Simulation summary

Q: What does LDA give for tetragonal TiMn$_{2}$Pt (P4/mmm) (udud magnetic order)?
A: The maximum local spin moment is 1.736 μ_B and the ΔE vs. the calculation with initially parallel spins is 2.293 meV per Mn atom.

Q: What does r2SCAN give for Ba2IrZnO6 (Fm-3m, cubic)?
A: The maximum local spin moment is 1.547 μ_B.

Q: What does HSE06 give for monoclinic BaAg$_{2}$IrF$_{8}$ (P2/m)?
A: The maximum local spin moment is 0.801 μ_B.

Q: What does HSE06 give for trigonal Co$_{2}$ScO$_{6}$ (P$\bar{3}$1m) (constrained to the Co$_{2}$BiO$_{6}$ lattice)?
A: The maximum local spin moment is 0.369 μ_B.

Q: What does PBEsol give for a sheet of CuCl$_{2}$ (uniaxial ΔL/L$_{0}$ = -1.2% along the in-plane direction orthogonal to a shortest lattice vector)?
A: The maximum local spin moment is 0.469 μ_B, the E$_{strain}$ is 0.329 meV per atom and the uniaxial stress (tension positive) is -0.143 N/m.

Task: estimate the LDA result for tetragonal LaCrCl$_{2}$F$_{4}$ (I4/mmm) (+1% (001) biaxial strain).
Answer: maximum local spin moment 2.960 μ_B

Q: What does r²SCAN+rVV10 give for orthorhombic CrSn$_{2}$TaO$_{8}$ (Immm)?
A: The maximum local spin moment is 2.551 μ_B.

Q: What does r2SCAN give for rhombohedral Mg$_{3}$ZnV$_{2}$O$_{8}$ (R$\bar{3}$m)?
A: The maximum local spin moment is 1.035 μ_B.

Q: What does rSCAN give for tetragonal MgNi$_{2}$O$_{4}$ (I4$_{1}$/a) (FM)?
A: The maximum local spin moment is 0.850 μ_B.

Q: What does HSE06+SOC give for tetragonal NdSCl (P4/nmm)?
A: The maximum local spin moment is 2.798 μ_B and the magnitude of the largest atomic orbital magnetic moment is 2.435 μ_B.

Task: estimate the TASK result for Ba2LaRuO6 (R-3, rhombohedral).
Answer: maximum local spin moment 2.177 μ_B
As measured, Ba2LaRuO6 (P-1) has an ordered moment of 1.96 μB (powder, for Ru, neutron diffraction).

Q: What does optB86b-vdW+SOC give for cubic PuIn$_{2}$ (Fd$\bar{3}$m)?
A: The maximum local spin moment is 5.049 μ_B and the magnitude of the largest atomic orbital magnetic moment is 2.487 μ_B.

Task: estimate the SCAN+rVV10 result for hexagonal PuI$_{3}$ (P6$_{3}$/m).
Answer: maximum local spin moment 5.279 μ_B

Q: What does HSE06 give for MnHgTe2 (R-3m) (spins parallel)?
A: The maximum local spin moment is 3.985 μ_B.

Task: estimate the PBEsol0 result for H4CuO2Cl2 (Pmna) (at 2.5 GPa).
Answer: maximum local spin moment 0.725 μ_B

Task: estimate the HSE06+D3(BJ) result for MnV2S6 (C2/m) (remark: doubtful).
Answer: maximum local spin moment 2.765 μ_B

Task: estimate the HSE06 result for Gd2Zr2O7 (C2/m).
Answer: maximum local spin moment 6.843 μ_B

Task: estimate the r2SCAN result for trigonal Na$_{2}$LiFeH$_{6}$ (P$\bar{3}$m1) (two-up, one-down spin sequence).
Answer: maximum local spin moment 1.113 μ_B and energy referenced to the calculation started from parallel spins 5.324 meV per Fe atom

Q: What does LDA give for rhombohedral RbCrSe$_{2}$ (R$\bar{3}$m) (UUDD spin arrangement)?
A: The maximum local spin moment is 2.742 μ_B and the ΔE relative to the FM-initialised state is 49.37 meV per Cr atom.

Task: estimate the HISS result for tetragonal CrAlF$_{6}$ (P4/mmm) (P4/mmm chemical order, 67% hetero-pairs).
Answer: maximum local spin moment 2.550 μ_B

Task: estimate the LDA result for cubic VCoSb (F$\bar{4}$3m) (parallel spins).
Answer: maximum local spin moment 0.878 μ_B

Q: What does r2SCAN give for tetragonal GdVO$_{4}$ (I4$_{1}$/amd) (+1% axial strain in the [110] direction)?
A: The maximum local spin moment is 6.750 μ_B.

Q: What does r²SCAN0 give for tetragonal Cs$_{2}$BaIrO$_{4}$ (I$\bar{4}$m2) (remark: not the ground state)?
A: The maximum local spin moment is 1.790 μ_B.

Q: What does AM05+U+SOC give for tetragonal CaMnSb$_{2}$ (P4/nmm) (+3% (001) biaxial strain)?
A: The maximum local spin moment is 4.424 μ_B and the magnitude of the largest atomic orbital magnetic moment is 0.018 μ_B.

Q: What does vdW-DF-C09 give for rhombohedral CdMn$_{3}$Se$_{2}$Te$_{2}$ (R3m) (P = 2 GPa) (remark: not the ground state)?
A: The maximum local spin moment is 4.723 μ_B.

Q: What does LDA+U give for tetragonal Sr$_{2}$CrTaO$_{6}$ (I4/m) (remark: not the ground state)?
A: The maximum local spin moment is 2.766 μ_B.

Q: What does LDA give for monoclinic CuSnGeO$_{5}$ (C2/c)?
A: The maximum local spin moment is 0.571 μ_B.

Q: What does HSE06 give for Rb2UBr6 (Fm-3m) (+4.5% biaxial strain in the (001) plane, other dimensions held)?
A: The maximum local spin moment is 1.950 μ_B.

Q: What does HSE06 give for La6Mn2InGaS14 (P3) (spins ferromagnetic)?
A: The maximum local spin moment is 4.506 μ_B.

Task: estimate the r2SCAN result for monoclinic Li$_{2}$CrBr$_{4}$ (C2/m) (constrained to the Li$_{2}$CrCl$_{4}$ lattice).
Answer: maximum local spin moment 3.744 μ_B

Q: What does PBEsol+U+SOC give for trigonal Pu$_{2}$O$_{2}$S (P$\bar{3}$m1) (+0.8% axial strain in the [0001] direction)?
A: The maximum local spin moment is 4.623 μ_B and the magnitude of the largest atomic orbital magnetic moment is 2.652 μ_B.

Task: estimate the HSE06+D3 result for C8H12Cl4N4O2V2 (P-1) (at 1 GPa).
Answer: maximum local spin moment 1.044 μ_B